Calculated properties

compound	space group	system	theory	remark	result	measured
BiAlO3	R3m	[11-20] axis strained uniaxially by +0.75%	PET-OMat-S (machine-learned potential)	-	energy relative to the unstrained cell 0.033 meV/atom; uniaxial stress, positive in tension -0.530 GPa	-
Ba4AlFeNb2O12	Amm2	[010] axis strained uniaxially by +3%	vdW-DF-cx	-	magnetic moment 0.2 μB/atom	-
Sb4O3S3	C2	-	HSE06@PBE	-	calculated smallest direct gap 2.544 eV	-
CdMnO2	R-3m	-2.4% biaxial strain parallel to (0001)	PBE	-	mean Fermi velocity 2.341 10⁵ m/s; largest spin moment on one atom 4.281 μB; energy relative to the unstrained cell 9.764 meV/atom; mean in-plane stress, positive in tension -5.175 GPa	-
GaTe	-	two-dimensional crystal, biaxial strain ε_∥ = +3%	SevenNet-l3i5+D3(BJ) (machine-learned potential)	without LO-TO splitting	highest zone-center phonon 253 cm-1	-
L10 FePd	P4/mmm	spins alternating (110) planes	PBE	-	magnetic moment 0.0 μB/atom	Fe0.5Pd0.5 (alloy, Fm-3m): saturation moment per atom 1.604 μB
PbSnHf2O6	P4/mmm	at 3 GPa	PET-OMAD-S (machine-learned potential)	-	volume 14 Å³/atom	-
marshite (CuI)	-	external pressure of 2 GPa	GW (G0W0@PBE)	-	calculated band gap 1.8 eV	CuI (F-43m) at ambient pressure: band gap 2.95 eV (298 K)